Within PBEsol, trigonal ZrGe₂O₆ in P3̄1m (strained +2.25% in shear between [112̄0] and [0001]) is found to have a static dielectric constant of 22.

trigonal CdSe in P3₁21 was studied in PBEsol (remark: doubtful), where its theoretical density equals 6.355 g/cm3. Experimentally, CdSe (P63mc) has a density of 5760 kg/m³.

Within PBEsol, monoclinic HfO2 in P21/c (+2% biaxial strain in the (010) plane) is found to have a calculated Eg of 4.0 eV. As measured, unstrained HfO2 (monoclinic, P21/c) has a band gap of 5.8 eV.

tetragonal AgCu₃Ca₈ in P422 was studied in r²SCAN, where its theoretical density equals 2.930 g/cm3, its mean nearest-neighbour (NN) spacing equals 3.131 angstrom, its cell length a equals 7.342 angstrom, its unit cell dimension c equals 6.509 angstrom and its ⟨dNN⟩ (Cu site, 10-fold coordination) equals 3.165 angstrom.

Within r²SCAN, trigonal Al₃PAs₂ in P3m1 (under 1.5 GPa) is found to have a cell length a of 3.941 angstrom, a unit cell dimension c of 9.657 angstrom, a theoretical density of 3.346 g/cm3, a mean nearest-neighbour (NN) spacing of 2.398 angstrom, a shortest bond length from P to its first coordination sphere of 2.359 angstrom and a d_max from P to its first coordination shell of 2.392 angstrom.

tetragonal Mg₂CaNSb in P4/mmm was studied in SCAN+rVV10, where its harmonic mean of the directional hole effective masses equals 0.105 m₀.

Within HSE06, orthorhombic AlAuLiCa in Cmc2₁ (keeping the CaMgAuAl lattice) is found to have an average DOS within approximately ±0.2 eV of the Fermi level of 0.375 states/eV per atom.

monoclinic Zn₄S₃Te in Cm was studied in N12 (remark: doubtful), where its harmonic mean of the directional hole effective masses equals 0.368 m₀.

Within r²SCAN, A15 IrV₃ (+1.5% uniaxial strain parallel to [001]) is found to have an average DOS within approximately ±0.2 eV of the Fermi level of 0.521 states/eV per atom, a strain energy per atom of 3.926 meV atom⁻¹ and a tension-positive uniaxial stress of 6.141 GPa.

body-centered cubic Li (+2.4% [001] uniaxial strain, lateral dimensions fixed) was studied in OFR2, where its product of resistivity and electron mean free path in the ab plane equals 9.408 10⁻¹⁶ Ω m², its ρλ along the c-axis equals 9.458 10⁻¹⁶ Ω m², its strain energy per atom equals -5.725 meV atom⁻¹ and its tension-positive uniaxial stress equals 0.830 GPa.

Within PBEsol, monoclinic PbSnGe₂CSi₃ in Pm is found to have an average distance d_avg from Ge to the 4 nearest atoms of 2.506 angstrom and an average distance d_avg from C to the 4 nearest atoms of 2.126 angstrom.

tetragonal Al₇As₅Sb₂ in I4̄m2 was studied in r²SCAN, where its effective mass of electrons equals 0.39 m₀.

orthorhombic Si₂CSn in Fmm2 (under biaxial strain of -1.5% in the (010) plane) was studied in PBEsol (remark: without LO-TO splitting), where its highest phonon wavenumber at q = 0 (without LO–TO splitting) equals 697 cm^-1.

Within r²SCAN, In3AlSb2As2 in C2 (at 2 GPa) (remark: without LO-TO splitting) is found to have a highest phonon wavenumber at q = 0 (without LO–TO splitting) of 350 cm^-1.

tetragonal Al₃Ga₂N₅ in I4/mmm (strained +3.6% in shear between [110] and [001]) was studied in r²SCAN, where its strain energy per atom equals 10.14 meV atom⁻¹ and its stress in shear equals 10.31 GPa.

S in Cmcm (at 8 GPa) was studied in vdW-DF3-opt1, where its wavenumber of the lowest-lying optical phonon at the Brillouin zone centre (negative if imaginary) equals 105.5 cm^-1.

Within r²SCAN, tetragonal GeSiC₂ in P4̄m2 (under biaxial strain of -1.2% in the (001) plane) is found to have a strain energy per atom of 4.518 meV atom⁻¹ and a ⟨σ∥⟩ (tension positive) of -5.300 GPa.

Within HSE06, tetragonal NiIrSi₄ in P4/mmm is found to have an average DOS within approximately ±0.2 eV of the Fermi level of 0.141 states/eV per atom.

trigonal CaSr₂S₃ in P3̄m1 was studied in OFR2, where its enthalpy of formation equals -2.3 eV atom⁻¹.

InP in P4/nmm was studied in LDA (remark: doubtful), where its average DOS within approximately ±0.2 eV of the Fermi level equals 0.294 states/eV per atom and its average Fermi velocity equals 3.916 10⁵ m/s.

Within HSE06, monoclinic Ca₄BaO₅ in C2/m (keeping the BaSr₄O₅ lattice) is found to have a calculated lowest direct band-gap energy E_dir of 4.582 eV.

InGaAl2Sb3As in Cm was studied in MACE-MPA-0 (machine-learned potential), where its Debye temperature ΘD from the average sound velocity equals 214.3 K.

Within r²SCAN+rVV10, body-centered cubic K (under biaxial strain of -1% in the (001) plane) is found to have an atomic volume of 74 A^3/atom. In experiments on unstrained K (Im-3m), the volume is 75.62 Å³/atom (diffraction).

Within SCAN, hexagonal MoTa₅N₆ in P6̄2m is found to have a calculated Eg of 0.0 eV.